{"formula": "Cs₂Ge₂Br₃I₃", "sg": "Cm", "case": "-3.6% biaxial strain in (001), no Poisson relaxation", "xc": "DFT (PBEsol)", "remark": "doubtful", "strain energy [meV/atom]": 15.02}
{"formula": "CrFe₃O₆", "sg": "R3", "case": "+1% biaxial strain parallel to (0001)", "xc": "PET-OMat-S (machine-learned potential)", "volume [A^3/atom]": 10.6}
{"formula": "Pb₂ZrTiO₆", "sg": "P4mm", "xc": "PBE+U", "electron effective mass [m₀]": 0.32}
{"formula": "ZrTiS2Se2", "case": "sheet, +1% uniaxial strain along a shortest lattice vector", "xc": "r2SCAN meta-GGA", "ionization energy [eV]": 5.89}
{"formula": "TiTa2NbCo8", "sg": "R3m", "xc": "DFT-LDA", "remark": "doubtful: it includes the strain energy of another functional's geometry", "formation energy [eV/atom]": -0.33}
{"formula": "Sb₂Te₃", "case": "sheet", "xc": "DFT-LDA", "calculated lowest direct band-gap energy E_dir [eV]": 0.866}
{"formula": "MgZn₄O₅", "sg": "I4̄m2", "case": "at 2.5 gigapascals", "xc": "r2SCAN meta-GGA", "volume [A^3/atom]": 11.7}
{"formula": "K2PbSnCl6", "sg": "P4/mmm", "xc": "PET-MAD-S 1.6 (machine-learned potential)", "formation energy [eV/atom]": -1.59}
{"formula": "Ir3Si", "sg": "Pm-3m", "case": "on the lattice of Ni3Si", "xc": "DFT (PBE)", "DOS near E_F (about ±0.2 eV) [states/eV per atom]": 0.693}
{"formula": "InBiSTe₂", "case": "sheet", "xc": "DFT (PBEsol)", "remark": "doubtful", "conduction band minimum below the vacuum level [eV]": 4.93}
{"formula": "Ta₃Mo", "sg": "P2/m", "xc": "DFT (PBEsol)", "DOS near E_F (about ±0.2 eV) [states/eV per atom]": 1.046}
{"formula": "Li2MgSi2O6", "sg": "R-3", "xc": "rigid-ion Morse (force field)", "volume [A^3/atom]": 9.5}
{"formula": "Al₆P₅As", "sg": "P3m1", "case": "+2% biaxial strain in (0001), no Poisson relaxation", "xc": "CHGNet 0.3.0 (machine-learned potential)", "strain energy [meV/atom]": 8.388, "mean in-plane stress (negative in compression) [GPa]": 2.980}
{"formula": "beta-Si₃N₄", "case": "-1% biaxial strain parallel to (101̄0)", "xc": "HSE06@PBE", "calculated lowest direct band-gap energy E_dir [eV]": 6.173, "measured": "unstrained Si3N4 (Fd-3m): band gap 5.05 eV"}
{"formula": "Sn3Ge2Si", "sg": "Cm", "case": "-3.6% uniaxial strain along [100]", "xc": "MS2", "DOS near E_F (about ±0.2 eV) [states/eV per atom]": 0.050}
{"formula": "Mo4CoPtNi2", "sg": "P4/mmm", "xc": "MACE-MPA-0 (machine-learned potential)", "min. optical phonon freq. at Γ (imag. as negative) [cm-1]": 86.24}
{"formula": "L10 NiFe", "sg": "P4/mmm", "xc": "SevenNet-l3i5 (machine-learned potential)", "volume [A^3/atom]": 11.3, "measured": "volume 11.49 Å³/atom (diffraction)"}
{"formula": "BaSr₂MgGe₂O₈", "sg": "P3̄m1", "case": "-4.5% biaxial strain in (0001), no Poisson relaxation", "xc": "PBE+D3(BJ)", "electron effective mass [m₀]": 0.40}
{"formula": "B3PAsSb", "sg": "P3m1", "xc": "r2SCAN0", "calculated band gap E_g [eV]": 1.88}
{"formula": "CoNiSi₄", "sg": "C2/m", "case": "-3% biaxial strain parallel to (010)", "xc": "DFT (PBE)", "DOS near E_F (about ±0.4 eV) [states/eV per atom]": 0.193, "mean in-plane stress (negative in compression) [GPa]": -11.01}
{"formula": "CaFeOS", "sg": "Cmc2₁", "xc": "DFT (PBE)", "lattice parameter a [Å]": 3.746, "length of lattice vector b [Å]": 6.515, "cell length c [Å]": 11.09, "volumetric mass density [g/cm^3]": 3.535, "mean nearest-neighbour distance [Å]": 2.080, "shortest S nearest-neighbour distance [Å]": 2.270}
{"formula": "TaWS₄", "case": "sheet, uniaxial ε = +1.5% along the shortest lattice translation", "xc": "DFT (PBE)", "in-plane strain perpendicular to the loading direction [%]": -0.386}
{"formula": "sinoite (Si₂N₂O)", "xc": "revPBE+D3(BJ)", "calculated lowest direct band-gap energy E_dir [eV]": 5.500}
{"formula": "Pb₂SbNbO₆", "sg": "Amm2", "case": "+1% biaxial strain parallel to (010)", "xc": "DFT (PBE)", "longest O bond length in the first coordination shell [Å]": 1.988}